First-principles data

Compound; Space group; System; Functional; Volume [Å³/atom]; measured
CaMoF6; No. 225; -; r²SCAN; 18.7; -
NaAlSe2; No. 164; -; PBEsol+D3(BJ); 20.2; NaAlSe2 (C2/c): volume 24.88 Å³/atom (diffraction)
Ba6Ni5O15; No. 155; -; vdW-DF2; 15.1; -
CaAl2S4; No. 97; -; MACE-MPA-0 (machine-learned potential); 22.2; -
Ir3Ag4Cu; P2/m; -; r²SCAN; 15.5; -
BaMg6Cu2Au2; Amm2; -; PET-OMAD-S (machine-learned potential); 20.6; -
TiIrO3; No. 166; -; PBEsol; 11.0; -
PS3F; No. 7; under biaxial strain of +3.6% in the (100) plane; PET-MAD-S 1.6+D3(BJ) (machine-learned potential); 23.9; -
Sr2NCl; No. 227; -; PBEsol; 22.3; Sr2NCl (R-3m): volume 22.81 Å³/atom (diffraction)
AuNiSn; No. 189; under biaxial strain of +1.6% in the (11-20) plane; PET-OMAD-S (machine-learned potential); 16.6; -
Ba5SrLa2In8; No. 139; -; HSE03; 36.2; -
AgCuZn4; No. 12; -; PBEsol; 13.8; -
Sc2CoSn; No. 123; -; LDA; 17.6; -
La6C2SnSb; No. 225; -; AM05; 27.0; -
Ru3RhPt2; P3m1; -; HISS; 13.8; -
Sn3GeTe4; No. 13; -; r²SCAN; 31.3; -
Cu4Al; P213; +2% biaxial strain in the (001) plane; PBEsol; 12.3; -
NiCo5Ge3; No. 193; -; PBEsol; 11.2; -
Ba4Mg3Cu; No. 123; -; AM05; 36.9; -
BaRhO3; No. 194; -; r²SCAN; 14.3; -
Zn4As; No. 221; -; PBEsol; 22.3; -
Pb2STe; P-1; -; PET-OMat-S (machine-learned potential); 31.1; -
BeCd3S4; No. 215; -; TPSSh; 22.5; -
W4PtS10; C2/m; -; rev-vdW-DF2; 18.7; -